How well do first-principles methods describe C6I2F4 (P21/c)?

Volume: calculated: PET-MAD-S 1.6+D3(BJ) (machine-learned potential) 17.75 Å³/atom; r2SCAN+D3(BJ)-ATM 17.75 Å³/atom; HSE06+D3 18.69 Å³/atom; PET-OMat-S+D3(BJ) (machine-learned potential) 17.92 Å³/atom; r2SCAN+D3(BJ) 17.62 Å³/atom; rVV10 17.2 Å³/atom; r2SCAN+rVV10 16.55 Å³/atom | experiment: 17.39 Å³/atom (180 K, diffraction)